PBEsol predicts that Ru6Ir [P-3m1] (at 3 GPa) has a V/N of 13.3 Å³ per atom.
PBE gives BaHg [Pm-3m] (biaxially strained by +2% in the (001) plane) a V/N of 38.4 Å³ per atom.
LDA predicts that PbBr2 [Cmce] (biaxially strained by +1% in the (001) plane) has a V/N of 33.3 Å³ per atom. In the lab, unstrained PbBr2 (Pnma) shows a volume of 30.32 Å³/atom (diffraction).
PET-MAD-S 1.6 (machine-learned potential) gives CdZn5O6 [Cm] a V/N of 12.4 Å³ per atom.
SevenNet-l3i5+D3(BJ) (machine-learned potential) predicts that ordered Mg0.5Cd0.5GeO3 [R3] has a V/N of 10.7 Å³ per atom.
LDA predicts that Si2GeC [P-4m2] (ε_[110] = +0.8%, uniaxial) has a V/N of 14.8 Å³ per atom.
PET-OMat-S (machine-learned potential) gives CaSO4 [F-43m] a V/N of 25.8 Å³ per atom. Measurements on CaSO4 (Cmcm) find a volume of 12.73 Å³/atom (diffraction).
PBEsol predicts that Ti2InN MAX phase (ε_[11-20] = -0.75%, uniaxial) has a V/N of 14.0 Å³ per atom.
PET-OMat-S (machine-learned potential) predicts that FeCo2Pt [P-6m2] has a V/N of 12.5 Å³ per atom.
LDA predicts that SnPb4SeTe4 [R3m] has a V/N of 31.4 Å³ per atom.
PBEsol gives La4HfZr2O12 [R-3] a V/N of 13.4 Å³ per atom.
PBEsol gives TiMo3 [R-3m] a V/N of 15.3 Å³ per atom.
PBEsol predicts that SnSi2O6 [C222] (+1.6% biaxial strain in the (001) plane) has a V/N of 16.4 Å³ per atom.
GFN1-xTB (tight binding) gives ordered Si0.5Ge0.5 [Pmma] a V/N of 23.1 Å³ per atom.
PET-OMat-S (machine-learned potential) predicts that IrAl [P3m1] has a V/N of 14.6 Å³ per atom.
r2SCAN gives HfWC2 [R-3m] (biaxially strained by +2.4% in the (11-20) plane) a V/N of 11.6 Å³ per atom.
PBE+D3(BJ) predicts that Cs2TlBiBr6 [P4/mmm] (P4/mmm order with 67% unlike pairs) has a V/N of 42.5 Å³ per atom.
r²SCAN+D3(BJ) gives InGaSeTe [R3m] a V/N of 29.8 Å³ per atom.
PBEsol gives L12 TaIr3 [Pm-3m] a V/N of 14.7 Å³ per atom. In the lab, it shows a volume of 14.67 Å³/atom (diffraction).
PBE predicts that CoAl [C2/m] has a V/N of 12.2 Å³ per atom.
MACE-MPA-0 (machine-learned potential) gives Ba2LaRuO6 [R-3] (remark: not the ground state) a V/N of 16.1 Å³ per atom. Experimentally, Ba2LaRuO6 (P-1) has a volume of 15.59 Å³/atom (diffraction).
PBE gives NaCl-type BaTe (ε_[001] = +1.2%, uniaxial) a V/N of 44.9 Å³ per atom. When unstrained BaTe (Fm-3m) is measured, the volume is 42.62 Å³/atom (diffraction).
PET-MAD-S 1.6 (machine-learned potential) predicts that Cu2CdTiS4 [I-42m] has a V/N of 20.0 Å³ per atom.
PET-MAD-S 1.6 (machine-learned potential) gives Ag2InSn [P-6m2] (ε_[0001] = +1.5%, uniaxial) a V/N of 21.4 Å³ per atom.